DFT results

Compound; Space group; Case; Method; Remark; Result; experimental value
Na2CuAs; Cmcm; -2% uniaxial strain along [001]; HSE06; -; "lattice parameter along the a axis 8.846 Å; unit-cell edge length b 7.256 Å; length of lattice vector c 5.232 Å; mass density 3.648 g cm⁻³; mean nearest-neighbour (NN) spacing 2.680 Å; shortest As nearest-neighbour distance 2.340 Å"; -
GePb2Si2C4Sn; P1; -0.5% uniaxial strain along [001]; OFR2; -; "energy relative to the unstrained structure 0.311 meV/atom; uniaxial stress (tension positive) -1.020 GPa"; -
ordered Rb₀.₅K₀.₅SbS₂; C2; -0.8% (001) biaxial strain; r2SCAN; without LO-TO splitting; ω_max(Γ) 338 1/cm; -
ordered Ge₀.₁₂₅Si₀.₈₇₅; P3m1; lattice fixed to that of SnSi₇; r2SCAN+SOC; -; calculated smallest direct gap 1.013 eV; -
wurtzite InSb; -; -; r2SCAN; -; lowest optical-branch frequency at the BZ center (negative for an imaginary mode) 31.56 1/cm; -
Zn4As2IBr; I-4; +1.6% biaxial strain in the (100) plane; PBEsol; without LO-TO splitting; ω_max(Γ) 291 1/cm; -
wurtzite InP; P63mc; -0.8% uniaxial strain along [11-20]; HSE06; without LO-TO splitting; ω_max(Γ) 337 1/cm; unstrained InP (zinc blende (B3), F-43m): highest zone-centre phonon = 306.9 cm⁻¹ (confocal micro-Raman)
TiZrPtS₆; P3m1; -; HSEsol; -; calculated energy gap 0.76 eV; -
Rb2CuAgZn2Se4; C2/m; -; PET-MAD-S 1.6 (machine-learned potential); -; formation enthalpy -0.85 eV/atom; -
Pt₃Se₄Te₂; C2/m; -; r2SCAN+D3(BJ); -; mean bond length at the Te site for 3-fold coordination 2.655 Å; -
AlB; R3̄m; -; r2SCAN+rVV10; -; average volume per atom 10.5 Å^3/atom; -
Li₂ScGaTe₄; I4̄; -; LDA; -; hole conductivity effective mass (directional harmonic mean) 0.905 mₑ; -